Computed values

Crystal & Symmetry & Theory & Volume [Å³/atom] & observed \\
\hline
AlCa$_2$EuO$_5$ & P4mm, no. 99 & r2SCAN & 12 & - \\
Si & P4$_{2}$/ncm, No. 138 & r2SCAN & 21 & Si (Fd-3m): volume 20.02 Å³/atom (300 K, diffraction) \\